Computed values

Task: estimate the HSE06 result for Ga3InSe4Te4 (P1).
Answer: volume per atom 29.2 Å³/atom

Q: What does PBEsol give for Ir4FeTa3 (Cmmm)?
A: The volume per atom is 14.9 Å³/atom.

Q: What does MACE-MPA-0 (machine-learned potential) give for SrEuAg2Cu2Ge4 (C222)?
A: The volume per atom is 20.3 Å³/atom.

Q: What does SevenNet-l3i5 (machine-learned potential) give for NiYAs (Cmcm)?
A: The volume per atom is 18.5 Å³/atom.

Task: estimate the r2SCAN result for BaMgF4 (Cmcm).
Answer: volume per atom 14.2 Å³/atom
As measured, BaMgF4 (Cmc21) has a volume of 14.47 Å³/atom (150 K, diffraction).

Q: What does PBEsol give for AuK5Cl4 (C2/m)?
A: The volume per atom is 31.5 Å³/atom.

Task: estimate the SevenNet-l3i5 (machine-learned potential) result for IrPdCoNiSi2 (Pmm2).
Answer: volume per atom 12.6 Å³/atom

Task: estimate the r2SCAN result for Y3Li5 (Amm2) (remark: doubtful).
Answer: volume per atom 25.5 Å³/atom

Task: estimate the SevenNet-l3i5 (machine-learned potential) result for BaCaPt2Ga2 (P-3m1).
Answer: volume per atom 24.3 Å³/atom

Q: What does PBEsol give for AlW3Mo2 (Cm)?
A: The volume per atom is 15.4 Å³/atom.

Q: What does PBEsol give for Al4Co8NbTa3 (Pm-3m)?
A: The volume per atom is 12.8 Å³/atom.

Task: estimate the PBEsol result for Al2PdPt2Zr3Mg (Amm2).
Answer: volume per atom 17.8 Å³/atom

Task: estimate the r2SCAN result for Al4Cu2W2Nb (C2/m).
Answer: volume per atom 14.6 Å³/atom

Task: estimate the PET-OMat-S (machine-learned potential) result for Fe2Yb (P63/mmc).
Answer: volume per atom 15.3 Å³/atom

Task: estimate the PBEsol result for IrSr2N2 (I4/mmm).
Answer: volume per atom 18.5 Å³/atom

Task: estimate the r2SCAN result for Mo6C2AsP (Amm2).
Answer: volume per atom 13.2 Å³/atom

Q: What does PBEsol give for Hf2RhZn (P4/mmm)?
A: The volume per atom is 17.1 Å³/atom.

Task: estimate the PBEsol result for IrRu2O6 (P-3m1).
Answer: volume per atom 9.3 Å³/atom

Q: What does PBEsol give for Mg4Pt2Ag (R-3m)?
A: The volume per atom is 17.8 Å³/atom.

Task: estimate the optPBE-vdW result for Sn2GeTe2Se2 (C2/m) (remark: doubtful: this method may have relaxed the cell to another structure than the given one).
Answer: volume per atom 30.1 Å³/atom

Q: What does WC give for YAu3 (Pmmn)?
A: The volume per atom is 19.4 Å³/atom.

Task: estimate the r²SCAN+D3(BJ) result for Pt2HfS6 (R-3).
Answer: volume per atom 20.4 Å³/atom

Task: estimate the HSE06 result for Li2FrP (Pmmn).
Answer: volume per atom 25.7 Å³/atom

Q: What does r²SCAN+D3(BJ)+SOC give for Nb3VS10 (Pm)?
A: The volume per atom is 27.0 Å³/atom.